DFT results

crystal, symmetry, case, method, remark, result, observed
Ti₃RhNi₂, No. 123, -, DFT (PBEsol), -, enthalpy of formation -0.49 eV per atom, -
AlB₄P₃As₂, No. 160, external pressure of 3 GPa, HSE06 hybrid DFT, -, theoretical energy gap 0.83 eV, -
Pd₃In, No. 221, +0.8% uniaxial strain parallel to [110], WC, -, mean atomic volume 15.9 A^3/atom, -
Ca₄AuZn, No. 123, -, PET-OMat-S (machine-learned potential), -, mean atomic volume 30.1 A^3/atom, -
Y2NiP, Amm2, -, SevenNet-0 (machine-learned potential), without LO-TO splitting, highest optical phonon frequency at Γ 256 cm⁻¹, -
CaC2-type YC₂, -, +1% uniaxial strain parallel to [110], r2SCAN meta-GGA, -, mean atomic volume 14.0 A^3/atom, unstrained YC2 (I4/mmm): volume 13.95 Å³/atom (diffraction)
KRhSe₂, No. 160, -, HSE06 hybrid DFT, -, enthalpy of formation -0.92 eV per atom, -
Y₂VPt₃, No. 166, -, HSE12s, -, theoretical energy gap 0.00 eV, -
CdHg3ZnTe5, R3m, -, Stillinger-Weber (force field), -, wavenumber of the lowest-lying optical phonon at the Brillouin zone centre (negative if imaginary) 22.83 cm⁻¹, -
BaLaAu₂Zn₂, No. 164, -, PET-OMAD-S (machine-learned potential), without LO-TO splitting, highest optical phonon frequency at Γ 146 cm⁻¹, -
SrInFeF₆, No. 156, -, DFT (PBEsol), -, mean atomic volume 13.6 A^3/atom, -
TiSn₃S₅Se₃, No. 160, -, DFT (PBEsol), without LO-TO splitting, highest optical phonon frequency at Γ 333 cm⁻¹, -
FeSi-type RuSi, P213, -, rVV10, without LO-TO splitting, highest optical phonon frequency at Γ 426 cm⁻¹, -
TiAuZnIn, F-43m, -, DFT-LDA, -, mean atomic volume 16.6 A^3/atom, -
ZnO, No. 186, -0.5% (112̄0) biaxial strain, r2SCAN meta-GGA, -, wavenumber of the lowest-lying optical phonon at the Brillouin zone centre (negative if imaginary) 30.11 cm⁻¹, -
CaFeO₄, No. 88, -, r2SCAN+rVV10, -, net magnetic moment μ 0.00 Bohr magnetons per atom, -
zinc-blende SnC, F-43m, -, AM05+SOC, -, ΔE_mix vs. Fd3̄m C and Fd3̄m Sn 775.0 meV/atom, -
ZrTa₅, No. 65, -, r2SCAN meta-GGA, -, mean atomic volume 18.7 A^3/atom, -
Ga5P2As2Sb, R3m, +1% biaxial strain in the (10-10) plane, vdW-DF3-opt1, -, theoretical energy gap 0.00 eV, -
rock-salt CaTe, Fm-3m, +1.5% biaxial strain in the (110) plane, PBE0, -, theoretical energy gap 3.05 eV, unstrained CaTe (Fm-3m): optical gap 4.1 eV
BiSbO₃, No. 33, -, HSE06 hybrid DFT, -, theoretical energy gap 3.42 eV, -
lonsdaleite Si, -, +1.5% (101̄0) biaxial strain, GW (G0W0 from r2SCAN), -, theoretical minimum direct band gap 1.727 eV, "unstrained Si (Fd-3m): smallest direct gap 3.5 eV (298 K, at zone centre)"
PdRh₂Pt, No. 119, -, r2SCAN meta-GGA, -, "N(E) within ~0.2 eV of E_F 1.598 states/eV per atom; Fermi-surface average of v_F 3.302 10⁵ m/s; Drude ħω_p (rms average over x, y and z) 6.623 eV; basal-plane Drude plasma energy ħω_p 7.175 eV; c-axis unscreened plasma energy 5.351 eV; ρ_0λ averaged over transport directions 4.984 10⁻¹⁶ Ω m²", -
Sn3S4Se2, C2/m, "-4.5% uniaxial strain along [010], other dimensions held", HSE12, -, theoretical minimum direct band gap 2.023 eV, -